Simulation summary

At the PET-OMat-S (machine-learned potential) level, orthorhombic InBi [Pmmn] shows a volume of 30.4 Å³ per atom. When InBi (P4/nmm) is measured, the volume is 29.88 Å³/atom (diffraction). According to BLYP, rhombohedral YBiGa2O6 [R3] has a formation energy of -2.05 eV per atom. At the GGA-PBEsol level, rhombohedral PbRu2SnO6 [R3] (remark: doubtful: it includes the strain energy of another functional's geometry) shows a formation energy of -1.03 eV per atom. According to GGA-PBEsol, orthorhombic Ru3Co [Pmm2] has a formation energy of 0.07 eV per atom. According to GGA-PBE, Ca6HfO8 [Fm-3m] has a hole mass (harmonic mean over directions) of 1.233 m_e. According to GGA-PBEsol, orthorhombic ordered Sn0.5Si0.5O2 [Pmn21] ((100) in-plane biaxial strain of -0.75%) has a lattice constant a of 2.979 Å, a lattice constant b of 9.036 Å, a lattice constant c of 4.396 Å, a density of 5.916 g/cm³, a mean distance to the nearest neighbour of 1.854 Å and a shortest distance from Sn to its first shell of neighbours of 2.003 Å. At the GGA-PBEsol level, tetragonal Ni8CO [P4/mmm] (ferromagnetic (110) planes stacked antiferromagnetically) shows a volume of 10.1 Å³ per atom. At the GGA-PBE level, orthorhombic Pb2TiSnO6 [Amm2] shows a calculated smallest direct gap of 2.061 eV. According to GGA-PBE, CsY2CAs [P4mm] has a lattice constant a of 4.796 Å, a lattice constant c of 7.624 Å, a density of 3.765 g/cm³, a mean distance to the nearest neighbour of 2.741 Å, a shortest distance from Cs to its first shell of neighbours of 3.432 Å and a longest distance from Cs to its first shell of neighbours of 3.432 Å. According to rev-vdW-DF2, α-PbO [P4/nmm] has a mean electron effective mass of 0.35 electron masses. According to GGA-PBEsol, rhombohedral ordered Ga0.5Al1.5O3 [R3] has a hole mass (harmonic mean over directions) of 1.713 m_e. At the TPSS level, GeHf5N8 [I-4] (+1% biaxial strain in the (001) plane) shows a calculated band gap of 1.86 eV. According to GW (G0W0@PBE), hexagonal Na3Cl2Br [P-6m2] ((0001) in-plane biaxial strain of +1.5%) has a calculated band gap of 6.52 eV. According to GGA-PBE, orthorhombic Ta2NbN3 [Imm2] ((001) in-plane biaxial strain of +2.4%) has a calculated band gap of 0.00 eV. According to EAM (force field), orthorhombic CoPt2Ni [Cmmm] ((100) in-plane biaxial strain of +0.75%) (remark: not the ground state) has an energy relative to the unstrained cell of 1.264 meV/atom and a mean in-plane stress, positive in tension of 2.123 GPa. At the r²SCAN level, a sheet of PbBrI (remark: doubtful) shows an ionization potential of 6.77 eV. According to GGA-PBEsol, rhombohedral Ba2SrTeO6 [R-3] has a calculated band gap of 3.40 eV. At the PW91 level, Cs4BiTaBr12 [P-3m1] (remark: doubtful) shows a mean electron effective mass of 2.43 electron masses. According to PET-OMAD-S (machine-learned potential), monoclinic HfSnGe4Si2O16 [Cm] ((100) in-plane biaxial strain of -2%) has an energy relative to the unstrained cell of 12.65 meV/atom and a mean in-plane stress, positive in tension of -10.71 GPa. At the r²SCAN level, orthorhombic Ba2SrMn3O7 [Pmmm] shows a largest spin moment on one atom of 3.970 μB. At the GGA-PBE level, monoclinic ZrSi2N4 [Pm] (uniaxial strain ε = -3.6% along [010]) shows a volume of 12.1 Å³ per atom. At the PBE+D3(BJ) level, tetragonal K3Cl2Br [I4/mmm] (uniaxial strain ε = +3% along [110]) shows a calculated band gap of 4.66 eV. According to GGA-PBEsol, YTaO4 [P-4m2] has a formation energy of -3.14 eV per atom. As measured, YTaO4 (M' monoclinic, P2/c) has a formation enthalpy of -2067 kJ/mol (powder, 298 K, oxide melt solution calorimetry with literature oxide enthalpies). According to GGA-PBEsol, TaNbAsP [Imm2] (+1.6% uniaxial strain along [010]) has a density of states within about 0.2 eV of the Fermi level of 0.148 states/eV per atom, an energy relative to the unstrained cell of 2.661 meV/atom and a uniaxial stress, positive in tension of 3.353 GPa. According to DFT-LDA, c-ZrO2 (at a pressure of 16 GPa) has a volume of 10.0 Å³ per atom. As measured, ZrO2 (Fm-3m) at ambient pressure has a volume of 11.34 Å³/atom (diffraction). At the PET-OMat-S (machine-learned potential) level, tetragonal KRu4O8 [I4/m] (uniaxial strain ε = -0.5% along [001]) shows a volume of 12.2 Å³ per atom. In the lab, unstrained KRu4O8 (I4/m) shows a volume of 11.72 Å³/atom (diffraction). At the GGA-PBEsol level, zinc-blende AlP [F-43m] ((110) in-plane biaxial strain of -0.5%) shows a lowest optical phonon at the zone centre (negative if imaginary) of 436.8 cm⁻¹, a mean electronic relative permittivity of 8.313 and a long-wavelength refractive index (mean over directions) of 2.883. As measured, unstrained AlP (F-43m) has an electronic permittivity of 7.54. As measured, unstrained AlP (zincblende, F-43m) has a refractive index of 3 (at 500 nm). According to SevenNet-l3i5+D3(BJ) (machine-learned potential), rhombohedral GaAlAsSb [R3m] (+3% shear deformation between [1-100] and [11-20]) has an energy relative to the unstrained cell of 1.916 meV/atom and a shear stress of 0.800 GPa. According to GGA-PBE, orthorhombic SnSi2O6 [C222] (at a pressure of 4 GPa) has a lattice constant a of 5.228 Å, a lattice constant b of 9.296 Å, a lattice constant c of 5.873 Å, a density of 3.152 g/cm³, a mean distance to the nearest neighbour of 1.657 Å and a mean distance from the Sn site to its 4 nearest neighbours of 1.929 Å. According to rVV10, 2H-Si0.5Ge0.5 (input structure: wurtzite (B4)) (remark: doubtful: it includes the strain energy of another functional's geometry) has a formation energy of 0.05 eV per atom. At the GGA-PBEsol level, cattierite (CoS2) (at a pressure of 1.5 GPa) shows a net magnetic moment of 0.26 μB per atom. Experiment gives CoS2 (pyrite, Pa-3) at ambient pressure a saturation moment per atom of 0.27 μB (given as unpaired electrons per Co, saturation magnetization). At the GGA-PBE level, rhombohedral GeSiCSn [R3m] shows a volume of 19.0 Å³ per atom.